First-principles data

Hf<sub>2</sub>VS<sub>4</sub>Se<sub>2</sub> [C2/m, #12], 2D slab, layer number N = 1 by r²SCAN+D3(BJ) → density of states N(E) averaged over approximately E<sub>F</sub> ± 0.2 eV 0.186 states/eV per atom, degree of spin polarisation around E<sub>F</sub> 83.61 %, maximum local spin moment 1.156 μ_B
Pd<sub>6</sub>InSb [P-6m2, #187], Sb<sub>Pd</sub><sup>0</sup> (site 2 of 2), 24-atom cell, μ<sub>i</sub> = μ<sub>i</sub>(pure element) by OFR2 (remark: doubtful: it includes the strain energy of another functional's geometry) → defect formation enthalpy ΔH<sub>f</sub> 0.56 eV
Mg<sub>5</sub>In [R32, #155], (10-10) slab, 6.3 Å thick film by DFT-r2SCAN → computed VBM–CBM gap 0.00 eV
In<sub>3</sub>Ga<sub>2</sub>Al<sub>3</sub>N<sub>8</sub> [Cmm2, #35], Pb<sub>Ga</sub> (site 2 of 2), 1-in-4 replacement by DFT-r2SCAN → unit-cell parameter a 6.618 Å, unit-cell edge length b 6.630 Å, unit-cell edge length c 9.398 Å, avg. dopant–NN distance (4 neighbors) 2.227 Å, atomic volume change ΔΩ/Ω<sub>0</sub> 3.496 %
B<sub>4</sub>P<sub>2</sub>AsSb [P-4m2, #115], V<sub>P</sub><sup>0</sup>, 32-atom cell, μ<sub>i</sub> = μ<sub>i</sub>(pure element) by vdW-DF2 (remark: doubtful: the cell, or its vacuum, may be too small for this result) → defect formation enthalpy ΔH<sub>f</sub> 4.37 eV
Pt3Ag5 [R-3m] by HISS → density of states N(E) averaged over approximately E<sub>F</sub> ± 0.4 eV 0.275 states/eV per atom
LiNbO2 [P63/mmc] by r²SCAN0 (remark: doubtful) → computed maximum bandgap in the neighbourhood of the Fermi energy 3.303 eV
Sn<sub>5</sub>Ge<sub>7</sub> [P2, #3], Si<sub>Ge</sub> (site 4 of 4), 1-in-14 replacement by DFT-HSE06 (remark: doubtful: it includes the strain energy of another functional's geometry) → energy of substitution 0.17 eV
BaSiF<sub>6</sub> (barium hexafluorosilicate) [Fm-3m, #225], (110) slab, 9.0 Å thick film by HSE12+SOC → computed VBM–CBM gap 7.28 eV
Cu2HgIn2S5 [Cm], (010) surface, 7.9 Å film by DFT-PBEsol → E<sub>vac</sub> − E<sub>VBM</sub> 5.12 eV
Ag<sub>3</sub>TeSe<sub>2</sub>SF [Cm, #8] by DFT-PBEsol → atomic volume 24.6 Å³ per atom
LiLuS<sub>2</sub> [I4<sub>1</sub>/amd, #141], (001) slab, 8.1 Å thick film by DFT-HSE06 → surface energy σ 0.55 J m-2
Pt13Ni3 [Amm2], Au substituting for Ni (next to 2 Ni and 10 Pt), 1 in 6 by DFT-PBEsol → density of states N(E) averaged over approximately E<sub>F</sub> ± 0.4 eV 1.468 states/eV per atom, degree of spin polarisation around E<sub>F</sub> -19.93 %, total magnetic moment per cell 9.255 μ_B, maximum local spin moment 0.858 μ_B
FrTl<sub>2</sub>Cl<sub>3</sub> [I4/mmm, #139], (100) slab, 4.7 Å thick film by DFT-HSE06 → computed VBM–CBM gap 4.57 eV
Mo<sub>6</sub>MnFeAl<sub>4</sub>C<sub>4</sub> [Cm, #8] by DFT-r2SCAN → density of states N(E) averaged over approximately E<sub>F</sub> ± 0.4 eV 0.454 states/eV per atom, degree of spin polarisation around E<sub>F</sub> -17.57 %, maximum local spin moment 2.244 μ_B, E<sub>mix</sub> (ref. Mo<sub>3</sub>MnAl<sub>2</sub>C<sub>2</sub> and Mo<sub>3</sub>FeAl<sub>2</sub>C<sub>2</sub>, both P3m1) -4.436 meV per atom
CsBF<sub>4</sub> (cesium tetrafluoroborate) [Pnma, #62] by PET-MAD-S 1.6+D3(BJ) (machine-learned potential) → atomic volume 17.3 Å³ per atom; vs lab value: volume = 18.14 Å³/atom (diffraction)
Ba<sub>3</sub>CaF<sub>8</sub> [I4/mmm, #139], Ca<sub>Ba</sub><sup>0</sup> (site 1 of 2), calculated in a cell of 24 atoms by DFT-r2SCAN → mean outward NN displacement Δr around the defect -0.177 Å, maximum atomic displacement in the host lattice 0.186 Å
Ba2VPO7 [Cm], neutral O vacancy (site 2 of 5), 33-atom cell by DD-RSH-CAM → computed maximum bandgap in the neighbourhood of the Fermi energy 6.127 eV, computed energy separation between the highest filled and lowest empty states 6.127 eV
ZrCuSn [P63mc], (11-20) surface, 4.4 Å film by HISS → computed VBM–CBM gap 0.00 eV
HfSnS<sub>3</sub>Te [P3m1, #156] by rVV10 (remark: doubtful) → density of states N(E) averaged over approximately E<sub>F</sub> ± 0.4 eV 0.383 states/eV per atom
Sc<sub>3</sub>Pt<sub>2</sub>Sn<sub>3</sub> [P-62m, #189] by PET-OMat-S (machine-learned potential) → atomic volume 20.8 Å³ per atom
CaH<sub>12</sub>O<sub>6</sub>Cl<sub>2</sub> [P321, #150], V<sub>Cl</sub><sup>0</sup>, 42-atom cell, μ<sub>i</sub> = μ<sub>i</sub>(pure element) by BEEF-vdW → defect formation enthalpy ΔH<sub>f</sub> 4.36 eV
half-Heusler TiPtGe [F-43m, #216], Cr<sub>Ge</sub>, 1-in-8 replacement by DFT-r2SCAN → energy of substitution 3.08 eV
MgSc<sub>6</sub>Ir<sub>5</sub> [Immm, #71], (001) slab, 6.9 Å thick film by DFT-r2SCAN → WF 3.80 eV
Cu<sub>9</sub>ZnGa<sub>2</sub> [P4/mmm, #123], V<sub>Cu</sub><sup>0</sup> (site 2 of 4), 48-atom cell, μ<sub>i</sub> = μ<sub>i</sub>(pure element) by DFT-PBEsol → defect formation enthalpy ΔH<sub>f</sub> 0.86 eV
Ti4GaC2S [P-6m2], (11-20) surface, 4.7 Å film by DFT-HSE06 → density of states N(E) averaged over approximately E<sub>F</sub> ± 0.2 eV 0.419 states/eV per atom
Sr<sub>3</sub>Au<sub>2</sub>Sn [P4/mmm, #123], (101) slab, 7.2 Å thick film by SOGGA (remark: doubtful: it includes the strain energy of another functional's geometry) → surface energy σ 0.75 J m-2
monoclinic germanium dioxide [P2<sub>1</sub>/c, #14], (001) slab, 9.6 Å thick film by r²SCAN+rVV10 → electron affinity χ 5.16 eV
TiRhCo2 [P4/mmm], neutral Ti-on-Rh antisite, 32-atom cell by vdW-DF-cx → density of states N(E) averaged over approximately E<sub>F</sub> ± 0.4 eV 1.261 states/eV per atom
Tl<sub>2</sub>SeI<sub>4</sub> [I4/mmm, #139], (101) slab, 17.6 Å thick film by DFT-HSE06 → E<sub>vac</sub> − E<sub>VBM</sub> 5.82 eV
InGaZnO<sub>4</sub> (IGZO) [R3m, #160], Zr<sub>Zn</sub>, 1-in-7 replacement by DFT-r2SCAN → computed maximum bandgap in the neighbourhood of the Fermi energy 1.847 eV, computed energy separation between the highest filled and lowest empty states 0.000 eV; vs lab value: undoped InGaZnO4 (R-3m): band gap = 3.27 eV (powder, optical gap)
NbWMo<sub>4</sub> [Cmm2, #35] by PET-OMat-S (machine-learned potential) → atomic volume 16.2 Å³ per atom